compound; symmetry; system; experiment; method; remark; result
scheelite-type zirconium(IV) silicate; -; -; volume = 10.09 Å³/atom (diffraction); r2SCAN; -; volume 9.9 Å^3/atom
CZSiS; Pmn2_1; -; smallest direct gap = 3.32 eV (wurtz-stannite, 300 K); HSE06; -; calculated direct gap Eg^dir 2.67 eV
NiTaO4; I41md; -; -; r²SCAN+DMFT at 600 K with no U on the anions; as a metal, which may be false; "conductivity spectral weight from 0 to 0.5 eV in DMFT, normalised to its band-theory value 32 %; DMFT-calculated visible light transmission (VLT) through a 10 nm metal layer 63 %; α_sol (flat surface, DMFT) 74.7 %; absorption coefficient at a wavelength of 5000 nm from dynamical mean-field theory 3.3 per μm; 5000 nm optical reflectivity within DMFT 39 %; band gap in the paramagnetic state (DMFT optics) 0.0 eV"
Ga2AlTe3; C2/m; temperature: 600, bands: hse06, carriers: holes, doping: 19; -; r²SCAN's bands fitted to HSE06's (with spin-orbit coupling); -; Eg of the adopted band structure in HSE06 with spin-orbit interaction 1.96 eV
sodium orthogermanate; P-1; -; -; Boltzmann equation in r²SCAN; -; "proportion of κL due to wave-like phonon tunnelling at room temperature (Boltzmann equation, r2SCAN) 16.16 %; ratio of maximum to minimum directional lattice thermal conductivity at room temperature from the Boltzmann transport equation with the r2SCAN functional 1.19; κ_lat along the lowest-conductivity axis (T = 300 K, BTE, r²SCAN) 3.14 W/mK; ⟨Γ/ω⟩ (phonon BTE, r2SCAN, 300 K) 3.01 %; average lattice thermal conductivity at room temperature from the Boltzmann transport equation with r2SCAN 3.40 W/mK; r2SCAN orientationally averaged lattice thermal conductivity κ_lat for 20 nm grains at room temperature 2.02 W/mK"
ordered Sc1.5Al0.5N; P6_3/mmc; -; -; PBEsol; -; net spin moment 0.00 μ_B/atom
Fe4Co8Ga3Ge; Pm-3m; double counting: fixed, bands: r2scan, kelvin: 600; -; r²SCAN+DMFT at 600 K with a fixed double counting; -; "sensitivity of the electrical resistivity to a factor-of-ten decrease in the assumed scattering rate 8 %; thermoelectric power factor S²σ of the paramagnetic phase at 600 K from DMFT 3.3 μW/(cm K²); κe(600 K) from paramagnetic DMFT 9.1 W/mK"
Ti5Si2N3; R-3m; -; -; phonons alone in r²SCAN, at 300 K; -; "r2SCAN electron mean free path at room temperature, including any spin-orbit correction 5.9 nm; phonon-limited electrical resistivity at room temperature (r2SCAN, including any spin-orbit correction) 31.80 μΩ·cm"
BiAsTe3; R3m; -; -; Boltzmann equation in r²SCAN+rVV10; relaxed again to a volume 9% larger than its try's; mean relative phonon linewidth at room temperature (dispersion-corrected r2SCAN) 11.8 %
BaCd; Pm-3m; -; -; r2SCAN; -; "r2SCAN square-wire resistivity ρ (w = 8 nm, T = 300 K, any SOC correction included) 38.0 μΩ·cm; r2SCAN Drude scattering time τ of electrons at room temperature, including any SOC correction 8.7 fs; electrical resistivity due to phonon scattering at 77 K in the Ziman approximation, using r2SCAN with any correction for spin-orbit interaction 6.20 μΩ·cm; unscreened plasma frequency (r2SCAN, spin-orbit corrected where applicable) 4.60 eV; d ln ρe-ph/dT at room temperature (r2SCAN, SOC-corrected where applicable) 0.338 % per K; ratio of worst-direction to best-direction resistivity in r2SCAN, after any SOC correction 1.00"
Hg2CdS3; Cc; temperature: 300, mass of: Cd, mass: 200.6; -; Boltzmann equation in r²SCAN, with Cd's mass set to 200.6; -; "r2SCAN Boltzmann-transport lattice thermal conductivity κ_lat at room temperature, averaged over x, y and z, with the mass of one element artificially changed 0.70 W/mK; maximum directional κL at room temperature from the r2SCAN phonon Boltzmann transport equation with one element's mass modified 0.78 W/mK; lowest directional κL at room temperature (r2SCAN, phonon BTE, mass of one element altered) 0.64 W/mK; lattice thermal conductivity anisotropy κ_max/κ_min at room temperature with one element's mass changed (BTE, r2SCAN) 1.23; r2SCAN BTE isotope-pure κph at room temperature, averaged over directions, with one element assigned a different mass 0.70 W/mK; mean relative phonon linewidth at room temperature (BTE, r2SCAN, one element's mass changed) 7.11 %"
Mg2HgCdSe4; I-42m; -; -; r²SCAN+rVV10; -; net spin moment 0.00 μ_B/atom
BaSrHfZrO6; F-43m; -; -; PBE0; -; heat of formation -3.44 eV atom⁻¹
indium orthoarsenate; P2_1/c; temperature: 300, mass of: In, mass: 69.7; -; Boltzmann equation in r²SCAN, with In's mass set to 69.7; -; "r2SCAN Boltzmann-transport lattice thermal conductivity κ_lat at room temperature, averaged over x, y and z, with the mass of one element artificially changed 10.70 W/mK; maximum directional κL at room temperature from the r2SCAN phonon Boltzmann transport equation with one element's mass modified 12.95 W/mK; lowest directional κL at room temperature (r2SCAN, phonon BTE, mass of one element altered) 9.07 W/mK; lattice thermal conductivity anisotropy κ_max/κ_min at room temperature with one element's mass changed (BTE, r2SCAN) 1.43; r2SCAN BTE isotope-pure κph at room temperature, averaged over directions, with one element assigned a different mass 10.71 W/mK; mean relative phonon linewidth at room temperature (BTE, r2SCAN, one element's mass changed) 1.85 %"
Ag2MgSiSe4; I-42m; -; -; r2SCAN; -; r2SCAN BTE lattice thermal conductivity along c at room temperature 0.62 W/mK
SrCrF4; I4/mcm; -; -; r²SCAN+U; -; heat of formation -3.50 eV atom⁻¹
BiCuO2; P2_1/m; -; -; HSE06 with spin-orbit coupling; -; "HSE06 spin splitting at the conduction band minimum 0.000 meV; Eg (HSE06+SOC) 1.72 eV; VBM spin splitting (HSE06) 0.000 meV; linear-in-k spin-splitting parameter of the valence band edge from HSE06 0.00 eV Å; HSE06 k-linear spin-splitting coefficient at the CBM 0.00 eV Å; offset of the smallest direct gap above the band gap from the HSE06 hybrid functional with spin-orbit interaction 0.35 eV"
NaCd3O4; Pm-3m; -; -; r2SCAN; -; "density 7.05 g/cm3; energy relative to the most stable decomposition products 63 meV/atom; E_coh 3.13 eV atom⁻¹; DOS at EF 0.43 per eV per atom"
InAlN2; Pna21; -; Al0.5In0.5N (alloy, wurtzite, P63mc): optical gap = 2.56 eV (film, sputtered on sapphire, degenerate n-type 10^20-10^21 cm-3, Burstein-Moss shifted); r²SCANh; -; calculated energy gap 2.75 eV
ordered Sc4.5Al1.5N; P-3m1; -; -; r2SCAN; -; "⟨ε2^inter⟩ (λ = 800–2500 nm) 17.6; mean absorption cross section per unit volume of a small sphere in water at wavelengths from 700 to 1350 nm 4.4 μm² per μm³; mean absorption cross section per unit volume of a small sphere in water at wavelengths from 400 to 700 nm 18.3 μm² per μm³"
Cu5Au4Al; P-1; -; -; r2SCAN; -; bulk elastic modulus 154 GPa
Ba4Nb2O9; P321; -; -; HSE06; -; volume 17.2 Å^3/atom
ZnBe3Te4; I-42m; -; -; r2SCAN; -; "density 5.21 g/cm3; energy relative to the most stable decomposition products 10 meV/atom; E_coh 3.22 eV atom⁻¹"
SrInCl3; Cmcm; -; -; rev-vdW-DF2; -; net spin moment 0.00 μ_B/atom